Simulation summary

When Ag2SbGaTe4 (space group C2) is calculated with HLE16, the calculated minimum vertical band gap is 1.266 eV.
We ran SCAN on RhNi5MnTa (space group Pmmm) and found that its net magnetic moment μ is 0.68 μ_B/atom.
Measurements on Ga2PAs (alloy, F-43m) find a band gap of 2.0 eV (300 K). When Ga2PAs (space group P-3m1) is calculated with EV93, the calculated bandgap is 0.00 eV.
We ran PBEsol+DMFT on VMgBr6 (space group R-3) (-3% biaxial strain in the (0001) plane) and found that its calculated bandgap is 0.00 eV.
When ZnRh3Ca2 (space group R-3m) (+1% uniaxial strain along [0001]) is calculated with PET-MAD-S 1.6 (machine-learned potential), the V/N is 17.7 Å^3/atom.
We ran hybrid DFT (HSE06) on PtSnNbS6 (space group P3m1) (remark: doubtful: it includes the strain energy of another functional's geometry) and found that its ΔH_f is -0.61 eV per atom.
When velikite (SnHgCu2S4) (-4.5% uniaxial strain along [100], other dimensions held) is calculated with DFT (PBEsol), the energy relative to the unstrained structure is 13.64 meV/atom and the uniaxial stress (+ tensile, − compressive) is -4.519 GPa.
When Au5Al (space group P4/mmm) (+1.6% biaxial strain in the (001) plane, other dimensions held) is calculated with hybrid DFT (HSE06) (remark: doubtful: it relaxed to a cell whose proportions differ from the given one's by over 8%), the calculated bandgap is 0.00 eV.
We ran PET-OMAD-S (machine-learned potential) on ThCr2Si2-type BaPd2As2 (space group I4/mmm) and found that its V/N is 20.6 Å^3/atom.
When Ge (Fd-3m) is measured, the volume is 22.63 Å³/atom (diffraction). We ran PET-MAD-S 1.6 (machine-learned potential) on Ge (space group P6/mmm) and found that its V/N is 18.6 Å^3/atom.
We ran rev-vdW-DF2 on Mo3ReS6Te2 (space group Cm) (at 6 GPa) and found that its V/N is 18.0 Å^3/atom.
When SbTe2 (space group C2/m) is calculated with DFT (r2SCAN), the electronic density of states near the Fermi level (within about 0.2 eV) is 0.441 states/eV per atom.
When Hf6CuTeSe (space group P-6) is calculated with HISS+SOC, the electronic density of states near the Fermi level (within about 0.2 eV) is 0.364 states/eV per atom.
When SnTe3 (space group P4/mmm) is calculated with DFT (r2SCAN) (remark: doubtful), the electronic density of states near the Fermi level (within about 0.2 eV) is 0.488 states/eV per atom and the average v_F is 9.740 10⁵ m/s.
We ran hybrid DFT (HSE06) on Nb4Ta3Mo2 (space group P-3m1) (at 4 GPa) and found that its V/N is 16.9 Å^3/atom.
When Ca2SrTe3 (space group P-3m1) is calculated with SCAN, the V/N is 34.1 Å^3/atom.
When Rb4BeAsP (space group R3m) is calculated with hybrid DFT (HSE06), the calculated minimum vertical band gap is 1.582 eV and the harmonic average of the effective mass of holes over crystal directions is 1.819 mₑ.
When SbSe2 (space group P63/mmc) is calculated with DFT (LDA) (remark: doubtful: it includes the strain energy of another functional's geometry), the ΔH_f is -0.01 eV per atom.
When Zn4PbGeO8 (space group C2/m) is calculated with hybrid DFT (HSE06), the strong-absorption onset (α = 10 μm⁻¹) is 4.309 eV, the R(589 nm) is 10.74 %, the index of refraction at 589 nm is 1.975, the extinction coefficient κ (λ = 589 nm) is 0.000, the index of refraction at 193 nm is 2.092 and the extinction coefficient κ (λ = 193 nm) is 0.474.
When Cu2VZrSi4 (space group P4mm) is calculated with DFT (r2SCAN), the ΔH_f is -0.41 eV per atom.
When CaC2N2S2 (space group C2/c) is calculated with r2SCAN+D4, the calculated minimum vertical band gap is 3.979 eV.
We ran PBEsol+D3(BJ) on Cd6STe5 (space group P3m1) and found that its calculated minimum vertical band gap is 0.281 eV.
We ran hybrid DFT (HSE06) on SrNa2Se2 (space group P-3m1) and found that its V/N is 27.8 Å^3/atom.
When Cr2Ir (space group Cmcm) (-1.5% biaxial strain in the (001) plane) is calculated with DFT (PBEsol), the energy relative to the unstrained structure is 5.427 meV/atom and the average in-plane stress (tensile positive) is -4.489 GPa.
We ran DFT (PBEsol) on Cs2AlH5 (space group P4/mmm) and found that its ΔH_f is -0.28 eV per atom.
In experiments on Co (P63/mmc), the volume is 11.08 Å³/atom (diffraction). We ran DFT (LDA) on hcp Co (space group P63/mmc) and found that its V/N is 10.1 Å^3/atom.
We ran hybrid DFT (HSE06) on MgPtSn (space group F-43m) and found that its elastic modulus C44 is 35.40 GPa, its VRH Poisson's ratio is 0.347, its longitudinal wave speed c_L in a polycrystal is 4.047 km/s, its v_t (polycrystal) is 1.957 km/s and its Debye temperature Θ_D from the average sound velocity is 238.3 K.
When HfFeSi (space group P4/nmm) is calculated with GAM (remark: doubtful: it relaxed to a cell whose proportions differ from the given one's by over 8%), the ΔH_f is -0.73 eV per atom.
We ran r2SCAN+D3(BJ) on MoWS4 (space group Pmma) and found that its total energy with respect to the P-6m2 configuration with 0% unlike-atom pairs is -2.490 meV/atom.
We ran WC on Ga2BaSe2Te2 (space group Cccm) and found that its calculated minimum vertical band gap is 1.028 eV.
Experiment gives C10H4F3NO2S (P21/c) at ambient pressure a volume of 11.35 Å³/atom (120 K, diffraction). We ran HSE06+D3(BJ) on C10H4F3NO2S (space group P21/c) (at 6 GPa) and found that its V/N is 8.9 Å^3/atom.
When Au8InSn2 (space group C2/m) is calculated with mBEEF, the electronic density of states near the Fermi level (within about 0.4 eV) is 0.319 states/eV per atom.